{"formula": "Ni3YSi2", "sg": "Cmmm, orthorhombic", "xc": "hybrid DFT (HSE06)", "density of states within about 0.2 eV of the Fermi level [states/eV per atom]": 0.435}
{"formula": "GaSc3SeTe5", "sg": "Pm", "xc": "rVV10", "density of states within about 0.2 eV of the Fermi level [states/eV per atom]": 0.147}
{"formula": "Ga3Cu2La", "sg": "P6/mmm, hexagonal", "xc": "DFT (LDA)", "density of states within about 0.2 eV of the Fermi level [states/eV per atom]": 0.302}
{"formula": "AgPtCd2", "sg": "P4/mmm, tetragonal", "case": "at the lattice parameters of Mg2PtAg", "xc": "DFT-PBEsol", "density of states within about 0.2 eV of the Fermi level [states/eV per atom]": 0.304, "mean Fermi velocity [10⁵ m/s]": 10.21, "Drude plasma energy (mean over directions) [eV]": 7.561, "Drude plasma energy (in the basal plane) [eV]": 8.106, "Drude plasma energy (along c) [eV]": 6.332, "resistivity times mean free path, ρλ (mean over directions) [10⁻¹⁶ Ω m²]": 9.702}
{"formula": "InAgSb", "sg": "P4/nmm, tetragonal", "xc": "DFT (r2SCAN)", "density of states within about 0.2 eV of the Fermi level [states/eV per atom]": 0.415, "Drude plasma energy (mean over directions) [eV]": 6.876, "resistivity times mean free path, ρλ (mean over directions) [10⁻¹⁶ Ω m²]": 12.37, "resistivity times mean free path, ρλ (in the basal plane) [10⁻¹⁶ Ω m²]": 11.60, "resistivity times mean free path, ρλ (along c) [10⁻¹⁶ Ω m²]": 14.28}
{"formula": "AuCu4Hf", "sg": "F-43m, cubic", "xc": "vdW-DF-C09", "density of states within about 0.2 eV of the Fermi level [states/eV per atom]": 0.524}
{"formula": "MoNbGe4", "sg": "C2/m, monoclinic", "xc": "DFT-PBEsol", "density of states within about 0.2 eV of the Fermi level [states/eV per atom]": 0.312, "shear modulus (Hill average) [GPa]": 130.9, "Young's modulus (Hill average) [GPa]": 311.3, "Drude plasma energy (mean over directions) [eV]": 3.961, "resistivity times mean free path, ρλ (mean over directions) [10⁻¹⁶ Ω m²]": 17.76, "Poisson's ratio (Hill average)": 0.189}
{"formula": "AuZr7", "sg": "P4/mmm, tetragonal", "xc": "DFT-PBEsol", "density of states within about 0.2 eV of the Fermi level [states/eV per atom]": 1.186, "shear modulus (Hill average) [GPa]": 35.56, "Young's modulus (Hill average) [GPa]": 96.01, "elastic constant C11 [GPa]": 146.6, "elastic constant C12 [GPa]": 78.19, "elastic constant C13 [GPa]": 94.50}
{"formula": "TaLaPO", "sg": "P4/nmm, tetragonal", "xc": "hybrid DFT (HSE06)", "density of states within about 0.2 eV of the Fermi level [states/eV per atom]": 0.309}
{"formula": "GaInLi2Ag4", "sg": "P4/mmm, tetragonal", "xc": "r²SCAN+SOC", "density of states within about 0.2 eV of the Fermi level [states/eV per atom]": 0.270}
{"formula": "PdNi2Ga", "sg": "P4/mmm", "case": "+1.6% biaxial strain in the (110) plane, other dimensions held", "xc": "DFT-PBEsol", "density of states within about 0.2 eV of the Fermi level [states/eV per atom]": 0.925, "mean Fermi velocity [10⁵ m/s]": 2.488, "spin polarisation near the Fermi level [%]": -46.82, "largest spin moment on one atom [μB]": 0.359, "energy relative to the unstrained cell [meV/atom]": 8.407, "mean in-plane stress, positive in tension [GPa]": 6.633}
{"formula": "NbTi2ZrGe2", "sg": "P4mm, tetragonal", "xc": "DFT-PBEsol", "density of states within about 0.2 eV of the Fermi level [states/eV per atom]": 0.767, "shear modulus (Hill average) [GPa]": 69.78, "Young's modulus (Hill average) [GPa]": 181.7, "elastic constant C11 [GPa]": 204.1, "elastic constant C12 [GPa]": 148.6, "elastic constant C13 [GPa]": 92.44}
{"formula": "TaP", "sg": "R3m, rhombohedral", "xc": "hybrid DFT (HSE06)", "density of states within about 0.2 eV of the Fermi level [states/eV per atom]": 0.335, "mean Fermi velocity [10⁵ m/s]": 4.511}
{"formula": "Ru2TiP2", "sg": "I4/mmm, tetragonal", "case": "at the lattice parameters of ScRu2P2", "xc": "DFT (LDA)", "density of states within about 0.2 eV of the Fermi level [states/eV per atom]": 0.556}
{"formula": "RhIr2V", "sg": "P4/mmm, tetragonal", "case": "+2% isotropic strain within the (110) plane", "xc": "hybrid DFT (HSE06)", "density of states within about 0.2 eV of the Fermi level [states/eV per atom]": 0.362, "mean Fermi velocity [10⁵ m/s]": 6.302, "energy relative to the unstrained cell [meV/atom]": 24.19, "mean in-plane stress, positive in tension [GPa]": 13.79}
{"formula": "TiNbSi2", "sg": "Immm", "case": "on the lattice of TiVSi2", "xc": "OFR2", "density of states within about 0.2 eV of the Fermi level [states/eV per atom]": 0.489, "mean Fermi velocity [10⁵ m/s]": 5.465}
{"formula": "Fe2CaSi2", "sg": "I4/mmm, tetragonal", "case": "ε_[100] = -1%, uniaxial", "xc": "SCAN+rVV10", "density of states within about 0.2 eV of the Fermi level [states/eV per atom]": 0.410, "spin polarisation near the Fermi level [%]": 48.32, "largest spin moment on one atom [μB]": 2.149, "energy relative to the unstrained cell [meV/atom]": 0.413, "uniaxial stress, positive in tension [GPa]": -1.067}
{"formula": "TaSi", "sg": "P-6m2, hexagonal", "xc": "vdW-DF", "density of states within about 0.2 eV of the Fermi level [states/eV per atom]": 0.441, "mean Fermi velocity [10⁵ m/s]": 6.105}
{"formula": "Cu4Ti3", "sg": "I4/mmm, tetragonal", "case": "(001) plane strained biaxially by +2%, remaining dimensions unchanged", "xc": "DFT-PBEsol", "density of states within about 0.2 eV of the Fermi level [states/eV per atom]": 0.546, "spin polarisation near the Fermi level [%]": 4.19, "largest spin moment on one atom [μB]": 0.248, "energy relative to the unstrained cell [meV/atom]": 10.63, "mean in-plane stress, positive in tension [GPa]": 6.067, "measured": "unstrained Cu4Ti3 (I4/mmm): ordered moment = 0.17 μB (single crystal, for Ti, 5 K, single-crystal neutron diffraction)"}
{"formula": "ordered ScTe0.5Se0.5", "sg": "P-6m2, hexagonal", "xc": "DFT-PBEsol", "density of states within about 0.2 eV of the Fermi level [states/eV per atom]": 0.704, "mean Fermi velocity [10⁵ m/s]": 3.052, "shear modulus (Hill average) [GPa]": 44.95, "Young's modulus (Hill average) [GPa]": 113.4, "elastic constant C11 [GPa]": 115.8, "elastic constant C12 [GPa]": 40.27}
{"formula": "VCu2", "sg": "P6/mmm", "xc": "MS2", "density of states within about 0.2 eV of the Fermi level [states/eV per atom]": 0.372, "mean Fermi velocity [10⁵ m/s]": 3.907}
{"formula": "Cu2MgSr", "sg": "R3m, rhombohedral", "xc": "DFT (r2SCAN)", "density of states within about 0.2 eV of the Fermi level [states/eV per atom]": 0.472, "mean Fermi velocity [10⁵ m/s]": 6.205, "Drude plasma energy (mean over directions) [eV]": 5.191, "Drude plasma energy (in the basal plane) [eV]": 5.780, "resistivity times mean free path, ρλ (mean over directions) [10⁻¹⁶ Ω m²]": 14.28, "resistivity times mean free path, ρλ (in the basal plane) [10⁻¹⁶ Ω m²]": 12.21}
{"formula": "Zn2LaMg2", "sg": "I4/mmm, tetragonal", "case": "-1% isotropic strain within the (110) plane", "xc": "r²SCAN+SOC", "density of states within about 0.2 eV of the Fermi level [states/eV per atom]": 0.789, "energy relative to the unstrained cell [meV/atom]": 1.492, "mean in-plane stress, positive in tension [GPa]": -1.034}
{"formula": "TiNbCN", "sg": "P-3m1", "xc": "DFT (r2SCAN)", "density of states within about 0.2 eV of the Fermi level [states/eV per atom]": 0.327}